Relaxed structures from a DFT study of K on B's site in BN (P63/mmc)

They can include metastable forms and reference structures, such as a clean host or a free molecule. Learned potentials proposed many of the starting structures, and made any amorphous part.

A periodic cell (B47KN48, charge +2), relaxed in HSE06 with forces of up to 0.16 eV/Å left:
96
Lattice="3.7508 -6.4965 6.5286 -7.5016 0 6.5286 -5.001 -8.662 0" pbc="T T T"
B -1.257 -5.061 1.699
N -1.254 -3.619 1.679
B -2.497 -2.888 1.725
B -0.001 -2.9 1.668
N -2.509 -1.451 1.729
N -3.75 -3.592 1.779
N 0.007 -1.456 1.805
B -3.727 -9.448 1.92
N -2.512 -5.786 1.861
B -1.248 -0.764 1.883
B -2.45 -7.222 1.967
B -3.729 -5.021 1.969
N -6.427 -8.035 2.061
N -5.025 -5.539 2.222
N -3.538 -8.087 2.263
N -2.498 -11.553 4.704
N 1.254 -5.055 4.691
B -3.754 -12.272 4.755
B -8.756 -7.941 4.831
B 0.002 -5.778 4.84
B -5.002 -1.443 4.811
N -4.996 -11.555 4.902
B -7.504 -10.105 4.941
B -2.501 -10.109 4.874
N -8.756 -9.383 4.864
N -1.25 -9.388 4.878
B -1.248 -7.943 4.936
N -7.513 -7.219 4.948
N 0.003 -7.219 4.865
B -7.509 -5.776 4.94
N -1.244 -5.055 4.937
B -6.257 -3.607 4.924
B -1.249 -3.611 4.935
N -5.004 -2.884 4.913
B -5 -10.11 4.971
N -6.252 -9.386 4.985
N -3.748 -9.395 4.998
B -6.257 -7.94 4.986
B -3.751 -7.946 5.008
N -5.003 -7.222 5.023
N -2.496 -7.22 5.012
B -5.005 -5.777 5.005
B -2.5 -5.775 4.999
N -6.259 -5.05 4.996
N -3.75 -5.052 5.011
B -3.752 -3.609 4.967
N -2.5 -2.888 4.953
K -1.062 -13.66 6.83
N -5.006 -5.774 8.04
N -2.503 -5.774 8.044
B -3.752 -5.055 8.026
N -3.75 -3.614 8.035
N -6.253 -12.27 8.086
B -7.503 -11.551 8.059
N -7.499 -10.11 8.096
N -5.005 -10.102 8.127
B -6.253 -9.383 8.097
B -3.766 -9.364 8.149
N -6.253 -7.941 8.093
N -3.756 -7.93 8.08
N -1.253 -7.937 8.139
B -5.005 -7.216 8.059
B -2.503 -7.215 8.077
N -7.511 -5.776 8.144
B -6.258 -5.057 8.079
B -1.258 -5.05 8.097
N -6.258 -3.617 8.111
B -4.999 -2.908 8.11
B -5.011 -11.541 8.159
N -9.985 -10.134 8.224
B -8.74 -9.396 8.2
B -1.257 -9.372 8.24
B -7.493 -7.217 8.16
B -0.007 -7.218 8.198
N -0.015 -5.773 8.198
N -3.761 -12.258 8.304
N -2.519 -10.076 8.258
N -8.73 -7.95 8.272
B -3.793 -13.689 8.38
B -2.547 -11.503 8.439
N -3.754 -5.052 10.867
B -7.493 -14.445 10.989
B -8.758 -12.258 11.012
B -5.013 -5.78 11.025
N -6.259 -13.716 11.192
B -6.25 -12.267 11.235
N -7.509 -11.553 11.186
B -3.753 -7.945 11.232
N -5.001 -7.214 11.189
N -2.502 -7.215 11.179
B -7.505 -10.106 11.324
B -6.253 -7.939 11.322
N -5.008 -11.55 11.383
B -5.005 -10.105 11.374
N -6.255 -9.382 11.357
N -3.755 -9.379 11.376

A periodic cell (B47KN48, charge +1, net moment 3 μB), relaxed in DD-RSH-CAM with forces of up to 0.13 eV/Å left:
96
Lattice="3.7508 -6.4965 6.5286 -7.5016 0 6.5286 -5.001 -8.662 0" pbc="T T T"
N -3.512 -8.076 1.074
B -1.272 -0.778 1.335
B -3.715 -5.009 1.381
N 0.001 -1.444 1.445
N -2.502 -5.779 1.493
N -3.752 -3.584 1.534
B -2.498 -2.89 1.547
N -2.523 -1.46 1.501
B -1.245 -5.051 1.605
N -1.249 -3.608 1.591
B 0.005 -2.896 1.576
K -4.995 -7.259 2.906
N -2.505 -11.542 4.839
N 1.246 -5.049 4.814
B -3.752 -12.269 4.853
N -5.004 -11.543 4.928
B -2.5 -10.105 4.931
N -8.75 -9.383 4.919
N -1.252 -9.382 4.91
B -8.752 -7.94 4.924
N -0.004 -7.218 4.876
B -0.001 -5.773 4.871
N -1.255 -5.052 4.937
B -6.249 -3.608 4.946
B -1.252 -3.607 4.94
N -5 -2.889 4.927
B -5.002 -1.443 4.871
B -7.506 -10.105 4.983
B -5.003 -10.109 5.046
B -1.25 -7.941 4.956
B -7.504 -5.772 5.022
B -3.752 -3.607 4.986
N -2.502 -2.885 4.954
N -6.251 -9.378 5.087
N -3.753 -9.377 5.069
N -7.495 -7.219 5.058
N -2.506 -7.219 5.083
B -2.497 -5.771 5.056
N -6.246 -5.056 5.069
N -3.755 -5.055 5.092
B -6.264 -7.945 5.25
B -3.74 -7.947 5.254
B -5.002 -5.761 5.253
N -5.002 -7.218 5.377
N -2.735 -14.561 7.604
N -1.258 -12.016 7.648
B -3.822 -13.701 7.901
B -2.548 -11.497 7.927
B -11.222 -9.451 7.877
B -9.933 -7.212 7.909
N -3.757 -12.27 8.034
N -9.977 -10.134 8.069
N -2.517 -10.074 8.1
B -8.732 -9.396 8.124
B -1.259 -9.362 8.106
N -8.719 -7.948 8.101
B -0.021 -7.22 8.081
N -0.04 -5.776 8.068
N -6.252 -12.271 8.188
B -7.5 -11.553 8.207
B -5.011 -11.543 8.162
N -7.496 -10.111 8.204
N -5.004 -10.104 8.211
B -6.252 -9.385 8.231
B -3.766 -9.366 8.195
N -6.248 -7.942 8.246
N -3.762 -7.932 8.24
N -1.265 -7.929 8.159
B -7.484 -7.217 8.194
B -2.515 -7.21 8.214
N -7.506 -5.774 8.196
N -5.011 -5.77 8.248
N -2.516 -5.772 8.217
B -6.258 -5.051 8.219
B -3.761 -5.053 8.238
B -1.277 -5.049 8.164
N -6.251 -3.61 8.17
N -3.746 -3.614 8.209
B -4.991 -2.907 8.157
B -5.007 -7.211 8.256
B -7.5 -14.436 11.34
N -8.751 -13.714 11.322
B -8.752 -12.27 11.343
N -7.498 -11.548 11.344
B -3.75 -7.942 11.34
N -5.001 -7.221 11.325
N -2.498 -7.221 11.335
B -5 -5.774 11.335
N -6.243 -13.714 11.353
B -6.249 -12.272 11.365
N -4.995 -11.551 11.423
B -7.5 -10.107 11.375
B -4.999 -10.106 11.391
N -6.25 -9.385 11.37
N -3.746 -9.388 11.391
B -6.252 -7.941 11.358

A periodic cell (B47KN48, net moment 2 μB), relaxed in DD-RSH-CAM with forces of up to 0.16 eV/Å left:
96
Lattice="3.7508 -6.4965 6.5286 -7.5016 0 6.5286 -5.001 -8.662 0" pbc="T T T"
N -3.574 -8.021 1.071
B -1.274 -0.735 1.256
N -2.493 -5.767 1.439
B -3.763 -5.051 1.393
N -0.003 -1.433 1.367
N -3.75 -3.6 1.524
N -1.25 -3.6 1.546
B -2.509 -2.886 1.517
B -0.004 -2.875 1.525
B -1.252 -5.046 1.56
K -5.021 -7.479 2.992
N 1.244 -5.045 4.807
B -3.752 -12.266 4.869
N -5.005 -11.539 4.946
N -2.504 -11.54 4.859
N -8.748 -9.38 4.933
N -1.253 -9.379 4.924
B -8.75 -7.937 4.941
N -0.005 -7.216 4.873
B -0.002 -5.77 4.872
N -1.256 -5.049 4.944
B -6.249 -3.61 4.945
N -4.999 -2.888 4.93
B -5.001 -1.442 4.873
B -7.504 -10.101 5.004
B -2.501 -10.103 4.963
B -1.251 -7.938 4.968
B -7.501 -5.771 5.034
B -3.753 -3.607 4.993
B -1.253 -3.604 4.95
N -2.503 -2.882 4.969
B -5.002 -10.106 5.084
N -6.251 -9.373 5.138
N -3.753 -9.372 5.119
N -7.493 -7.218 5.097
N -2.506 -7.217 5.121
B -2.5 -5.769 5.07
N -6.245 -5.055 5.088
N -3.755 -5.053 5.117
B -6.263 -7.938 5.317
B -3.74 -7.94 5.316
B -5.001 -5.762 5.275
N -5.001 -7.211 5.463
N -2.677 -14.51 7.573
B -3.794 -13.7 7.848
N -1.256 -12.18 7.81
B -11.232 -9.404 7.812
B -2.496 -11.544 7.944
B -9.963 -7.205 7.871
N -3.764 -12.263 7.983
N -9.99 -10.117 8.033
N 1.234 -7.946 7.982
N -0.031 -5.769 8.035
B -5.004 -11.546 8.13
N -2.509 -10.094 8.108
B -8.746 -9.381 8.106
B -1.253 -9.382 8.108
N -8.728 -7.936 8.081
B -0.012 -7.213 8.054
B -1.266 -5.046 8.148
N -6.256 -3.599 8.143
B -4.999 -2.888 8.137
N -6.258 -12.265 8.167
B -7.505 -11.544 8.196
N -7.501 -10.101 8.196
N -5.003 -10.102 8.206
B -6.251 -9.381 8.231
B -3.75 -9.38 8.201
N -1.256 -7.935 8.154
B -7.493 -7.211 8.187
B -2.502 -7.215 8.216
N -7.502 -5.767 8.175
N -2.51 -5.771 8.215
B -6.255 -5.042 8.206
B -3.755 -5.049 8.237
N -3.753 -3.607 8.203
N -6.248 -7.935 8.252
N -3.753 -7.935 8.253
B -5 -7.211 8.267
N -5.007 -5.766 8.253
B -7.501 -14.432 11.337
N -8.75 -13.712 11.296
B -3.749 -7.94 11.332
N -5.001 -7.219 11.312
N -2.497 -7.22 11.329
B -4.999 -5.769 11.329
N -6.24 -13.713 11.356
B -8.752 -12.272 11.36
B -6.248 -12.271 11.374
N -4.993 -11.551 11.424
N -7.498 -11.547 11.351
B -7.501 -10.106 11.386
B -4.998 -10.106 11.386
N -6.25 -9.384 11.363
N -3.745 -9.388 11.382
B -6.251 -7.938 11.355

A periodic cell (B47KN48, charge -1, net moment 1 μB), relaxed in DD-RSH-CAM with forces of up to 0.21 eV/Å left:
96
Lattice="3.7508 -6.4965 6.5286 -7.5016 0 6.5286 -5.001 -8.662 0" pbc="T T T"
N 0.044 -1.445 1.227
N -2.498 -5.82 1.252
B -3.791 -5.083 1.34
B -1.229 -0.738 1.3
N -3.743 -3.612 1.482
N -1.241 -3.621 1.467
B -2.498 -2.902 1.466
N -2.491 -1.457 1.47
K -4.351 -7.606 2.827
B -3.741 -12.285 4.929
N -2.499 -11.558 4.921
B -7.502 -10.115 4.942
N -8.742 -9.397 4.91
B -8.748 -7.943 4.909
N 0.006 -7.233 4.916
B -7.49 -5.787 4.919
B 0.014 -5.787 4.918
N -1.244 -5.068 4.95
N 1.254 -5.063 4.89
B -6.239 -3.628 4.866
B -3.743 -3.625 4.923
B -1.243 -3.622 4.937
N -4.986 -2.914 4.857
N -2.491 -2.901 4.919
B -5.004 -1.459 4.873
N -4.997 -11.558 4.952
B -2.488 -10.127 5.007
N -6.241 -9.394 5.037
N -1.243 -9.398 4.957
B -1.235 -7.959 5.004
N -7.477 -7.23 4.955
N -6.234 -5.072 4.974
N -3.74 -5.072 5.038
B -4.996 -10.123 5.058
N -3.743 -9.394 5.127
B -6.252 -7.951 5.13
N -2.493 -7.235 5.129
B -4.996 -5.78 5.137
B -2.487 -5.786 5.058
B -3.735 -7.959 5.293
N -4.996 -7.228 5.297
N -10.988 -8.106 7.008
B -11.153 -9.44 7.511
B -9.922 -7.276 7.524
N -2.642 -14.498 7.89
N -1.279 -12.216 7.918
B -3.777 -13.688 8.033
N -9.97 -10.136 7.975
B -8.724 -9.404 8.033
N -8.719 -7.96 7.978
B -8.765 -5.078 7.965
B -7.489 -2.888 7.954
N -3.762 -12.254 8.102
B -2.476 -11.541 8.052
N -2.502 -10.08 8.146
B -1.24 -9.386 8.114
B -7.491 -7.226 8.123
B 0.013 -7.218 8.104
N -7.502 -5.784 8.089
N -0.019 -5.774 8.135
N -6.247 -3.616 8.082
B -4.99 -2.903 8.116
N -6.252 -12.272 8.211
B -7.496 -11.559 8.216
B -4.997 -11.547 8.187
N -7.487 -10.115 8.186
N -4.998 -10.101 8.22
B -6.241 -9.387 8.223
B -3.743 -9.378 8.216
N -6.244 -7.942 8.229
N -3.746 -7.933 8.241
N -1.237 -7.937 8.172
B -4.996 -7.216 8.249
B -2.488 -7.218 8.236
N -5.006 -5.775 8.235
N -2.505 -5.778 8.232
B -6.256 -5.056 8.152
B -1.259 -5.054 8.212
N -3.746 -3.619 8.216
B -3.75 -5.059 8.25
B -4.987 -10.124 11.349
N -3.737 -9.409 11.337
B -6.237 -12.297 11.405
N -7.491 -11.564 11.427
N -4.981 -11.563 11.357
B -7.49 -10.131 11.424
N -6.241 -9.4 11.375
B -6.235 -7.955 11.404
B -3.729 -7.956 11.385
N -2.492 -7.259 11.449
N -4.992 -7.234 11.412
N -6.22 -13.716 11.458
B -8.745 -12.306 11.499
B -4.974 -5.777 11.47
N -8.753 -13.725 11.553
B -7.478 -14.462 11.949

A periodic cell (B47KN48, charge -2), relaxed in DD-RSH-CAM with forces of up to 0.13 eV/Å left:
96
Lattice="3.7508 -6.4965 6.5286 -7.5016 0 6.5286 -5.001 -8.662 0" pbc="T T T"
K -4.605 -6.985 0.592
N -1.262 -3.62 1.732
B -2.518 -2.892 1.713
B -0.008 -2.876 1.74
N -2.526 -1.471 1.694
B -1.282 -5.068 1.802
N -3.761 -3.608 1.753
B -1.286 -0.694 1.843
N -6.341 -7.99 1.887
N 0.009 -1.443 1.898
B -3.704 -9.418 2.111
N -2.521 -5.79 2.07
B -2.442 -7.278 2.217
B -3.777 -4.98 2.224
N -3.52 -8.101 2.65
N -5.03 -5.5 2.656
B -3.776 -7.953 4.27
B -5.032 -5.778 4.267
N -5.029 -7.227 4.63
N -2.507 -11.56 4.796
B -2.532 -10.1 4.813
N -3.765 -9.407 4.779
N -1.267 -9.381 4.817
B -8.749 -7.935 4.835
B -6.227 -7.919 4.773
B -1.282 -7.922 4.847
N -2.499 -7.207 4.762
B -7.509 -5.766 4.843
N 1.245 -5.056 4.821
N -6.29 -5.041 4.778
N -3.746 -5.043 4.767
B -6.269 -3.624 4.841
N -5.013 -2.887 4.843
B -5.004 -1.451 4.827
B -3.765 -12.273 4.85
N -5.005 -11.558 4.943
B -7.496 -10.099 4.913
B -5.002 -10.103 4.876
N -8.764 -9.382 4.868
N -6.257 -9.386 4.894
N -7.521 -7.211 4.859
N -0.006 -7.214 4.902
B -2.522 -5.779 4.854
B -0.014 -5.772 4.909
B -3.752 -3.628 4.869
N -1.252 -5.052 4.966
B -1.256 -3.612 4.961
N -2.504 -2.883 4.955
N -3.771 -7.946 8.045
B -5.016 -7.225 8.024
B -2.522 -7.227 8.047
N -5.026 -5.782 8.05
B -3.774 -5.066 8.029
N -6.255 -12.28 8.126
B -7.503 -11.565 8.081
N -7.503 -10.121 8.106
N -5.01 -10.115 8.131
B -6.255 -9.394 8.087
B -3.762 -9.387 8.106
N -6.262 -7.949 8.068
N -1.272 -7.944 8.101
N -2.527 -5.783 8.05
B -6.276 -5.06 8.111
B -1.269 -5.068 8.118
N -3.761 -3.623 8.057
B -5.009 -2.899 8.126
B -4.985 -11.565 8.213
N -9.994 -10.132 8.236
N -2.521 -10.094 8.226
B -8.749 -9.401 8.209
B -1.265 -9.38 8.209
B -7.509 -7.229 8.152
B -0.013 -7.225 8.168
N -7.525 -5.785 8.187
N -0.044 -5.782 8.201
N -6.263 -3.618 8.164
N -8.74 -7.953 8.273
B -3.748 -13.76 8.361
N -3.747 -12.266 8.414
B -2.508 -11.494 8.636
N -8.767 -13.718 11.093
B -7.506 -14.443 11.157
B -8.773 -12.264 11.173
B -5.022 -5.778 11.225
N -6.272 -13.713 11.291
B -6.265 -12.264 11.316
N -7.524 -11.55 11.284
B -3.765 -7.942 11.329
N -5.013 -7.214 11.311
N -2.513 -7.215 11.279
N -5.03 -11.542 11.409
B -7.528 -10.095 11.352
B -5.021 -10.101 11.407
N -6.272 -9.379 11.396
N -3.772 -9.375 11.407
B -6.269 -7.934 11.393

A periodic cell (B47KN48, charge -1, net moment 1 μB), relaxed in DD-RSH-CAM:
96
Lattice="3.7508 -6.4965 6.5286 -7.5016 0 6.5286 -5.001 -8.662 0" pbc="T T T"
K -4.616 -7 0.523
N -1.259 -3.628 1.744
B -2.507 -2.902 1.738
N -2.512 -1.464 1.723
B -1.284 -5.079 1.796
N -3.756 -3.601 1.786
B -0.002 -2.903 1.755
N -6.439 -8.047 1.943
N 0.023 -1.462 1.932
B -1.246 -0.779 1.917
N -2.53 -5.798 2.042
B -3.685 -9.425 2.117
B -2.453 -7.278 2.197
B -3.776 -4.994 2.207
N -3.561 -8.092 2.608
N -5.039 -5.543 2.606
B -3.776 -7.958 4.28
B -5.034 -5.777 4.279
N -5.034 -7.231 4.615
N -2.499 -7.209 4.734
N -3.745 -5.045 4.737
B -3.763 -12.275 4.838
N -2.505 -11.563 4.781
B -2.527 -10.103 4.8
N -3.764 -9.412 4.766
N -1.265 -9.383 4.808
B -8.752 -7.938 4.846
B -6.229 -7.922 4.806
B -1.279 -7.926 4.831
B -7.511 -5.766 4.847
B -2.518 -5.78 4.831
N 1.249 -5.058 4.811
N -6.29 -5.042 4.761
B -6.268 -3.622 4.832
N -5.012 -2.888 4.837
B -5.003 -1.452 4.826
N -5.002 -11.561 4.944
B -7.498 -10.105 4.927
B -5.001 -10.106 4.883
N -8.762 -9.383 4.876
N -6.258 -9.388 4.906
N -7.521 -7.214 4.87
N -0.006 -7.216 4.894
B -0.012 -5.775 4.897
B -3.753 -3.629 4.857
N -1.25 -5.054 4.955
B -1.255 -3.614 4.96
N -2.504 -2.887 4.954
N -3.763 -7.936 8.044
B -5.015 -7.221 8.021
B -2.512 -7.222 8.049
N -5.019 -5.78 8.04
N -2.514 -5.779 8.044
B -3.768 -5.062 8.023
N -3.755 -3.621 8.049
N -6.252 -12.273 8.124
B -7.505 -11.557 8.075
N -7.503 -10.116 8.104
N -5.007 -10.104 8.131
B -6.256 -9.388 8.086
B -3.759 -9.373 8.112
N -6.261 -7.946 8.068
N -1.256 -7.936 8.116
B -6.273 -5.066 8.105
B -1.269 -5.053 8.114
B -5.006 -2.906 8.125
B -5 -11.542 8.217
N -9.99 -10.138 8.243
N -2.516 -10.08 8.241
B -8.747 -9.399 8.216
B -1.258 -9.374 8.231
B -7.509 -7.228 8.158
B -0.007 -7.22 8.189
N -7.526 -5.785 8.184
N -0.027 -5.771 8.214
N -6.261 -3.625 8.162
N -8.742 -7.954 8.288
B -3.8 -13.682 8.422
N -3.751 -12.243 8.433
B -2.5 -11.474 8.637
N -8.765 -13.719 11.047
B -7.504 -14.446 11.129
B -8.77 -12.264 11.143
B -5.02 -5.78 11.191
N -6.271 -13.715 11.281
B -6.263 -12.265 11.306
N -7.521 -11.552 11.27
B -7.525 -10.097 11.344
B -3.763 -7.944 11.315
N -5.011 -7.216 11.302
N -2.511 -7.217 11.265
N -5.029 -11.543 11.409
B -5.019 -10.101 11.406
N -6.27 -9.381 11.395
N -3.77 -9.376 11.405
B -6.268 -7.937 11.383

A periodic cell (B47KN48, charge +2), relaxed in DD-RSH-CAM:
96
Lattice="3.7508 -6.4965 6.5286 -7.5016 0 6.5286 -5.001 -8.662 0" pbc="T T T"
N -6.34 -7.966 1.678
B -1.25 -5.057 1.746
N -1.259 -3.616 1.723
B -0.004 -2.903 1.724
N -3.76 -3.609 1.806
B -2.496 -2.892 1.76
N -2.503 -1.441 1.752
B -1.242 -0.735 1.845
N -2.511 -5.792 1.894
N 0 -1.451 1.853
B -3.745 -9.444 1.971
B -3.734 -5.045 1.978
B -2.441 -7.217 2.053
N -5.048 -5.6 2.2
N -3.566 -8.073 2.404
N -2.504 -11.554 4.716
N 1.246 -5.055 4.714
B -3.759 -12.274 4.772
N -8.759 -9.383 4.821
B -8.755 -7.942 4.76
B -5.005 -1.445 4.776
N -5.001 -11.553 4.904
B -7.506 -10.105 4.912
B -2.504 -10.111 4.882
N -1.254 -9.389 4.885
B -1.251 -7.943 4.942
N -7.512 -7.22 4.881
N -0.001 -7.219 4.877
B -7.509 -5.774 4.892
B -0.003 -5.777 4.854
N -1.25 -5.054 4.94
B -6.26 -3.608 4.901
B -1.254 -3.61 4.935
N -5.009 -2.882 4.892
N -2.504 -2.886 4.943
B -5.004 -10.109 4.962
N -6.255 -9.384 4.951
N -3.75 -9.394 4.995
B -6.256 -7.939 4.969
B -3.759 -7.943 5.013
N -5.007 -7.221 5.04
N -2.499 -7.22 5.004
B -5.01 -5.776 5.002
B -2.503 -5.772 4.996
N -6.264 -5.05 4.971
N -3.754 -5.05 4.997
B -3.757 -3.606 4.954
K -0.652 -13.631 6.72
N -6.267 -12.269 8.088
B -7.517 -11.552 8.083
N -7.512 -10.106 8.13
N -5.016 -10.1 8.144
B -6.26 -9.377 8.128
N -6.258 -7.939 8.13
N -3.757 -7.938 8.101
B -5.008 -7.218 8.086
B -2.507 -7.221 8.097
N -5.015 -5.775 8.064
N -2.51 -5.779 8.062
B -6.26 -5.057 8.121
B -3.763 -5.056 8.054
B -1.268 -5.048 8.094
N -3.763 -3.61 8.073
B -5.032 -11.534 8.161
N -2.513 -10.093 8.245
B -3.773 -9.374 8.161
N -1.251 -7.944 8.161
B -7.489 -7.215 8.221
B -0.008 -7.219 8.203
N -7.514 -5.779 8.193
N -0.015 -5.775 8.184
N -6.261 -3.611 8.164
B -5.008 -2.906 8.164
B -3.789 -13.685 8.288
N -3.784 -12.258 8.276
N -9.999 -10.116 8.273
B -8.741 -9.396 8.257
B -1.261 -9.379 8.254
N -8.74 -7.95 8.345
B -2.565 -11.531 8.39
B -7.499 -14.451 10.923
N -3.767 -5.054 10.864
B -8.77 -12.259 11.013
N -6.26 -13.718 11.113
N -2.507 -7.215 11.145
B -5.021 -5.781 11.063
B -6.251 -12.268 11.175
N -7.514 -11.556 11.172
B -3.76 -7.945 11.219
N -5.007 -7.217 11.203
N -5.012 -11.552 11.335
B -7.508 -10.107 11.32
B -5.009 -10.105 11.35
B -6.257 -7.941 11.329
N -6.259 -9.386 11.351
N -3.759 -9.38 11.356

A periodic cell (B47KN48, charge +2, net moment 2 μB), relaxed in DD-RSH-CAM with forces of up to 0.19 eV/Å left:
96
Lattice="3.7508 -6.4965 6.5286 -7.5016 0 6.5286 -5.001 -8.662 0" pbc="T T T"
B -1.248 -5.056 1.694
N -1.252 -3.616 1.678
B -2.498 -2.888 1.714
B 0.001 -2.902 1.668
N -2.512 -1.455 1.723
N -2.505 -5.78 1.843
N -3.749 -3.588 1.772
N 0.003 -1.457 1.796
B -3.726 -9.46 1.89
B -2.436 -7.215 1.929
B -1.257 -0.773 1.882
B -3.716 -5.01 1.96
N -6.452 -8.054 2.083
N -3.526 -8.088 2.177
N -5.018 -5.51 2.231
B -3.753 -12.273 4.749
N -2.497 -11.554 4.701
N 1.256 -5.056 4.698
B -8.753 -7.941 4.844
B 0.003 -5.777 4.834
B -5.001 -1.443 4.824
N -4.995 -11.554 4.889
B -7.501 -10.107 4.939
B -4.999 -10.109 4.949
B -2.501 -10.108 4.851
N -8.753 -9.384 4.873
N -1.25 -9.387 4.859
B -1.248 -7.942 4.913
N -7.511 -7.218 4.945
N 0.003 -7.218 4.856
B -7.508 -5.776 4.936
N -1.244 -5.055 4.925
B -6.258 -3.609 4.92
B -1.248 -3.611 4.925
N -5.003 -2.885 4.912
N -2.498 -2.889 4.947
N -6.251 -9.387 4.973
N -3.747 -9.392 4.961
B -6.257 -7.941 4.969
B -3.752 -7.946 4.975
N -5.003 -7.221 4.996
N -2.496 -7.22 4.978
B -5.006 -5.777 4.983
B -2.497 -5.776 4.977
N -6.259 -5.051 4.983
N -3.748 -5.052 4.994
B -3.749 -3.608 4.959
K -1.162 -13.625 6.85
N -5.008 -5.774 8.048
B -3.751 -5.058 8.043
N -6.251 -12.27 8.107
B -7.499 -11.552 8.078
N -7.496 -10.112 8.107
N -5.004 -10.105 8.139
B -6.251 -9.385 8.108
N -6.246 -7.943 8.098
N -3.756 -7.933 8.083
N -1.256 -7.936 8.142
B -5.003 -7.217 8.064
B -2.506 -7.215 8.085
N -7.507 -5.779 8.145
N -2.504 -5.776 8.056
B -6.258 -5.055 8.087
B -1.264 -5.05 8.114
N -6.253 -3.616 8.118
N -3.746 -3.619 8.055
B -4.993 -2.91 8.115
B -5.009 -11.544 8.179
N -9.98 -10.139 8.218
B -8.736 -9.398 8.192
B -3.767 -9.366 8.156
B -1.256 -9.367 8.243
B -7.485 -7.22 8.155
B -0.008 -7.22 8.203
N -0.025 -5.776 8.214
N -3.757 -12.264 8.332
N -2.519 -10.07 8.272
N -8.721 -7.951 8.253
B -3.808 -13.697 8.404
B -2.555 -11.49 8.462
N -8.753 -13.716 10.903
B -7.492 -14.446 11.033
B -8.754 -12.259 11.03
B -5.011 -5.782 11.045
N -6.258 -13.717 11.223
N -7.507 -11.552 11.2
B -3.752 -7.945 11.248
N -5.001 -7.216 11.203
N -2.501 -7.216 11.208
B -6.251 -12.269 11.251
B -7.504 -10.105 11.32
B -6.253 -7.941 11.322
N -5.008 -11.55 11.386
B -5.003 -10.105 11.375
N -6.253 -9.383 11.357
N -3.753 -9.38 11.379

A periodic cell (B47KN48, charge -1, net moment 1 μB), relaxed in HSE06:
96
Lattice="3.7508 -6.4965 6.5286 -7.5016 0 6.5286 -5.001 -8.662 0" pbc="T T T"
B -1.345 -0.761 0.977
N -0.037 -1.415 1.239
N -3.661 -7.94 1.366
B -2.487 -7.209 1.522
B -3.742 -5.06 1.517
B -0.011 -2.852 1.479
N -2.474 -5.76 1.578
B -1.241 -5.042 1.624
N -3.748 -3.605 1.61
N -1.246 -3.594 1.567
B -2.506 -2.89 1.569
K -5.674 -7.631 2.841
N -1.27 -5.06 4.848
B -3.765 -12.289 4.861
N -2.511 -11.559 4.887
N -5.021 -11.546 4.862
B -2.505 -10.126 4.921
N -1.258 -9.398 4.884
B -1.25 -7.953 4.911
N -0.007 -7.229 4.864
B -0.001 -5.774 4.854
N 1.222 -5.047 4.888
B -6.262 -3.626 4.901
B -3.765 -3.619 4.929
B -1.264 -3.618 4.872
N -5.012 -2.903 4.894
N -2.515 -2.894 4.913
B -5.02 -1.452 4.896
B -7.519 -10.117 4.998
B -5.01 -10.12 5.018
N -8.761 -9.395 4.956
N -3.762 -9.39 5.022
B -8.768 -7.953 4.996
N -2.508 -7.23 5.013
B -7.512 -5.786 5.037
B -2.508 -5.785 4.96
N -6.254 -5.073 5.027
N -3.761 -5.065 5.014
N -6.263 -9.392 5.125
N -7.507 -7.233 5.132
B -3.746 -7.953 5.151
B -5.003 -5.78 5.155
B -6.269 -7.957 5.304
N -5.003 -7.228 5.31
B 2.476 -5.795 5.387
N 2.229 -5.929 6.978
B -3.841 -13.784 7.512
N -3.758 -12.329 7.782
N -1.215 -12.208 7.909
B -2.482 -11.598 7.876
B -11.267 -9.341 7.858
B -4.989 -11.59 8.026
N -10.009 -10.097 8.041
N 1.224 -7.954 7.983
B -0.03 -7.24 8.034
N -0.039 -5.797 7.984
N -6.257 -12.287 8.107
N -4.998 -10.137 8.149
N -2.509 -10.134 8.071
B -8.756 -9.38 8.135
B -1.259 -9.409 8.134
B -1.269 -5.069 8.13
N -6.261 -3.587 8.127
B -5.007 -2.873 8.12
B -7.505 -11.557 8.168
N -7.503 -10.115 8.18
B -6.247 -9.404 8.209
B -3.748 -9.409 8.16
N -6.244 -7.954 8.247
N -3.758 -7.958 8.241
N -1.269 -7.96 8.175
N -8.728 -7.939 8.16
B -7.49 -7.218 8.226
B -2.511 -7.233 8.224
N -7.492 -5.77 8.212
N -2.517 -5.786 8.227
B -3.76 -5.053 8.238
B -6.252 -5.038 8.219
N -3.758 -3.609 8.184
B -5.001 -7.222 8.269
N -5.006 -5.774 8.251
N -6.256 -9.408 11.329
N -3.754 -9.411 11.343
N -6.251 -13.729 11.424
B -6.26 -12.289 11.412
N -7.504 -11.565 11.371
N -5.001 -11.571 11.428
B -7.507 -10.127 11.363
B -5.006 -10.127 11.362
B -6.245 -7.955 11.363
B -3.769 -7.954 11.375
N -5.006 -7.255 11.418
N -2.508 -7.233 11.409
B -7.527 -14.438 11.462
N -8.752 -13.723 11.524
B -8.757 -12.306 11.45
